Zn₃S₂Se (space group #156)
functional: HSE06@PBE
calculated minimum direct band gap: 2.586 eV

rhombohedral antimony, +1% equibiaxial strain in (0001), other strain components zero
functional: PBEsol
remark: doubtful: the k-mesh, or the interpolation on it, may be too coarse
density of states within about 0.2 eV of the Fermi energy: 0.064 states/eV per atom

Ni₂AuAg (space group #12), (100)-layered antiferromagnetic order
functional: PBEsol
cell volume per atom: 14 Å3/atom

CdSn₃O₄ (space group #99)
functional: PBE+D3(BJ)
calculated band gap: 0.0 eV

rock salt lead(II) sulfide, [110] axis strained uniaxially by +2%
functional: PBEsol
strain energy per atom: 1.943 meV per atom
uniaxial normal stress (compression negative): 1.257 GPa

lutetium oxychloride (space group #129)
functional: r2SCAN
remark: doubtful: it relaxed to a cell whose proportions differ from the given one's by over 8%; without LO-TO splitting
highest-frequency Γ mode without LO–TO splitting: 591 cm⁻¹

NiRhCl₆ (space group #5)
functional: PBE
magnetic moment: 0.1 Bohr magnetons per atom

HfWNbC₃ (space group #156)
functional: PBE
cell volume per atom: 11 Å3/atom

Ca5Ga2As6 (space group Pbam), -1.2% biaxial strain in the (100) plane
functional: PBEsol
strain energy per atom: 2.929 meV per atom
half-trace of the in-plane stress tensor (compression negative): -1.614 GPa

monoclinic hafnia, -2.25% (001) biaxial strain
functional: r2SCAN
cell volume per atom: 11 Å3/atom
measured: unstrained HfO2 (P21/c): volume = 11.53 Å³/atom (diffraction)

Ag₂CuAl₉ (space group #123), +2.4% (001) biaxial strain
functional: EAM (force field)
cell volume per atom: 17 Å3/atom

Nb₂AsP (space group #8)
functional: PBE
density of states within about 0.4 eV of the Fermi energy: 0.299 states/eV per atom

GeSi₂ (space group #164), +3.6% (0001) biaxial strain
functional: PW91
strain energy per atom: 30.59 meV per atom
half-trace of the in-plane stress tensor (compression negative): 5.869 GPa

Pb₆S₅Se (space group #187)
functional: PBEsol
heat of formation: -0.4 eV atom⁻¹

MnFeNi₂ (space group #47), +1% (100) biaxial strain
functional: RPBE
magnetic moment: 1.9 Bohr magnetons per atom

EuInGa₂ (space group #141)
functional: PBE+U
unit-cell parameter a: 4.516 Å
cell parameter along the c axis: 39.22 Å

SrPbSnTiO₆ (space group #82), -1.5% (100) biaxial strain
functional: HSE06
calculated band gap: 4.3 eV

Ga₃AlB₂N₆ (space group #8), external pressure of 2.5 GPa
functional: r2SCAN+D3(BJ)
ΔV/V0: -10.86 %

Li2TiO3 (space group C2/c)
functional: LDA
cell volume per atom: 8 Å3/atom

ZrSi₃C₄ (space group #160)
functional: PBEsol
heat of formation: 0.6 eV atom⁻¹

Mo₂SSe₂Te (space group #156), shear strain of +6.75% between the [112̄0] and [0001] directions
functional: PBE+D3(BJ)
calculated minimum direct band gap: 0.831 eV

MoNbSi₂ (space group #166)
functional: revTPSS
remark: doubtful: it includes the strain energy of another functional's geometry
heat of formation: 0.0 eV atom⁻¹

GdPtHgCd (space group #216)
functional: r2SCAN
magnetic moment: 1.8 Bohr magnetons per atom

Ag₅CuSn₂ (space group #6), +3% equibiaxial strain in (001), other strain components zero
functional: PBE
remark: doubtful
half-trace of the in-plane stress tensor (compression negative): 4.728 GPa